Calculations on Sn<sub>3</sub>SSe<sub>5</sub> in P3m1, No. 156 (pressurized to 2 GPa) with r²SCAN+D3(BJ) yield an a of 3.768 Å, a length of lattice vector c of 17.75 Å, a ρ<sub>calc</sub> of 5.958 g cm⁻³, a nearest-neighbor distance averaged over all atoms of 2.668 Å and an average of the 6 shortest interatomic distances from the Sn site of 2.673 Å.
Calculations on Rb<sub>2</sub>CdF<sub>2</sub>I<sub>2</sub> in I4/mmm, No. 139 with CAM-B3LYP yield a calculated E<sub>gap</sub> of 6.44 eV.
With r2SCAN meta-GGA, we obtain for Hf<sub>2</sub>CoN in Cmcm, No. 63 (-2.4% uniaxial deformation along [010], cell otherwise fixed) a nearest-neighbor distance averaged over all atoms of 2.290 Å, a minimum first-shell coordination distance d<sub>min</sub> of Co of 2.450 Å and a d<sub>max</sub> from Co to its first coordination shell of 2.819 Å.
Calculations on Hg4ZnS4Te in Imm2 (on the lattice of Cd4ZnS4Te) with PET-MAD-S 1.6 (machine-learned potential) (remark: without LO-TO splitting) yield a highest phonon wavenumber at q = 0 (without LO–TO splitting) of 282 cm^-1.
With MACE-MPA-0 (machine-learned potential), we obtain for MgCrCl<sub>6</sub> in R-3, No. 148 (remark: without LO-TO splitting) a highest phonon wavenumber at q = 0 (without LO–TO splitting) of 296 cm^-1.
Calculations on SrAu<sub>2</sub>GaSn in Imm2, No. 44 with r2SCAN meta-GGA yield a θ<sub>D</sub> from the mean sound velocity of 160.5 K.
With HSE06 hybrid DFT, we obtain for dimolybdenum nitride (Mo<sub>2</sub>N) in P-31m, No. 162 a calculated E<sub>gap</sub> of 0.00 eV. As measured, Mo2N (phase not stated) has a band gap of 0 eV (a metal, no gap).
Calculations on low cristobalite (silica) (biaxially strained by +1% in the (001) plane) with r2SCAN meta-GGA (remark: without LO-TO splitting) yield a highest phonon wavenumber at q = 0 (without LO–TO splitting) of 1207 cm^-1. Experiment gives unstrained SiO2 (P41212) a highest zone-centre phonon of 1196 cm⁻¹ (powder, infrared spectroscopy).
Calculations on ordered In<sub>0.5</sub>Ga<sub>0.5</sub>Sb<sub>0.75</sub>As<sub>0.25</sub> in P3m1, No. 156 (biaxially strained by -1.5% in the (0001) plane) with r2SCAN meta-GGA yield an a of 4.331 Å, a length of lattice vector c of 14.67 Å, a ρ<sub>calc</sub> of 5.641 g cm⁻³, a nearest-neighbor distance averaged over all atoms of 2.650 Å, a minimum first-shell coordination distance d<sub>min</sub> of Sb of 2.648 Å and a d<sub>max</sub> from Sb to its first coordination shell of 2.826 Å.
With HSE06 hybrid DFT, we obtain for Mg3Pt2Au in P4/mmm (+0.75% biaxial strain in the (110) plane) a density of states N(E) averaged over approximately E<sub>F</sub> ± 0.2 eV of 0.213 states/eV per atom, a strain energy of 1.052 meV/atom and a mean biaxial stress (tension positive) of 1.110 GPa.
Calculations on Sr<sub>2</sub>Ag<sub>3</sub> in Immm, No. 71 with AM05 yield a density of states N(E) averaged over approximately E<sub>F</sub> ± 0.2 eV of 0.474 states/eV per atom.
With HLE16, we obtain for Ag<sub>2</sub>ZnSiS<sub>3</sub>Se in Cm, No. 8 an orientationally averaged electronic relative permittivity ε<sub>r</sub>,∞ of 4.685 and a long-wavelength refractive index n<sub>∞</sub> averaged over polarisation directions of 2.165.
With r2SCAN meta-GGA, we obtain for ordered In<sub>0.25</sub>Al<sub>0.75</sub>As<sub>0.25</sub>Sb<sub>0.75</sub> in R3m, No. 160 a calculated E<sub>gap</sub> of 0.17 eV.
With GGA-PBEsol, we obtain for Ta<sub>2</sub>V<sub>3</sub>N<sub>5</sub> in P-6m2, No. 187 a second-order elastic constant C<sub>33</sub> of 895.4 GPa, a second-order elastic constant C<sub>44</sub> of 257.1 GPa, a ν (Hill average) of 0.205, a longitudinal sound velocity v<sub>l</sub> (polycrystalline) of 8.177 km s⁻¹, a transverse elastic wave velocity in the polycrystal of 4.980 km s⁻¹ and a θ<sub>D</sub> from the mean sound velocity of 777.7 K.
With SCAN+rVV10, we obtain for K2Ag2ZrS4 in C222 a heat of formation of -1.20 eV/atom.
Calculations on L12 Ni<sub>3</sub>Ge in Pm-3m, No. 221 with HSE06 hybrid DFT yield a calculated E<sub>gap</sub> of 0.00 eV.
Calculations on magnesium cyanamide (MgCN<sub>2</sub>) in I-42d, No. 122 with r2SCAN meta-GGA yield a ρ<sub>calc</sub> of 1.936 g cm⁻³, a nearest-neighbor distance averaged over all atoms of 1.427 Å, an a of 8.897 Å, a length of lattice vector c of 5.576 Å and an average of the 4 shortest interatomic distances from the Mg site of 2.059 Å.
With rVV10, we obtain for TiWS<sub>2</sub>Te<sub>2</sub> in P-6m2, No. 187 (uniaxial [11-20] strain of +2%) (remark: doubtful: the cells may be in different spin or electronic states, so their differences needn't come from the stated change) a magnetic moment of 0.03 μB per atom.
With HISS, we obtain for K<sub>2</sub>CrH<sub>5</sub> in P4/mmm, No. 123 (remark: not the ground state) an atomic volume of 16.0 Å3/atom.
Calculations on AsAlNP in P222<sub>1</sub>, No. 17 with WC yield a density of states N(E) averaged over approximately E<sub>F</sub> ± 0.2 eV of 0.114 states/eV per atom.
With GGA-PBEsol, we obtain for Ti3ReAu2 in P4/mmm a density of states N(E) averaged over approximately E<sub>F</sub> ± 0.2 eV of 0.820 states/eV per atom, a spin polarization P close to the Fermi level of 10.93 %, a polycrystalline shear modulus in the Voigt-Reuss-Hill approximation of 65.36 GPa, a VRH-averaged elastic modulus E of 174.7 GPa, a second-order elastic constant C<sub>11</sub> of 274.8 GPa and a second-order elastic constant C<sub>12</sub> of 132.0 GPa.
Calculations on zirconium(IV) nitride (Zr<sub>3</sub>N<sub>4</sub>) in R-3m, No. 166 (biaxially strained by -1.6% in the (0001) plane) with PET-OMAD-S (machine-learned potential) yield a strain energy of 9.552 meV/atom and a mean biaxial stress (tension positive) of -7.945 GPa.
With GGA-PBEsol, we obtain for MoNiRu in P-6m2, No. 187 a second-order elastic constant C<sub>13</sub> of 198.0 GPa, a second-order elastic constant C<sub>33</sub> of 421.2 GPa, a second-order elastic constant C<sub>44</sub> of 44.51 GPa, a ν (Hill average) of 0.382, a longitudinal sound velocity v<sub>l</sub> (polycrystalline) of 5.921 km s⁻¹ and a transverse elastic wave velocity in the polycrystal of 2.588 km s⁻¹.
With GGA-PBEsol, we obtain for KLiZrF<sub>6</sub> in P312, No. 149 a B<sub>0</sub> of 26 GPa.